1. AgBiP2S6 (space group P-1): r²SCAN+rVV10 mass density 4.33 g/cm^3, formation energy ΔE<sub>cp</sub> relative to the most competing phases -11 meV atom⁻¹, cohesive energy 3.47 eV atom⁻¹
2. monoclinic FeAsO4 (space group P21/c): r²SCAN+U volume per atom 12.5 Å^3/atom; vs experimental value: volume = 12.36 Å³/atom (diffraction)
3. BaCu3Al2 (space group Cmcm): r²SCAN G-modulus 35 GPa, modulus of elasticity 90 GPa
4. Ag<sub>8</sub>Al<sub>7</sub>HfTe<sub>16</sub> (space group I-4): HSEsol formation energy per atom -0.44 eV atom⁻¹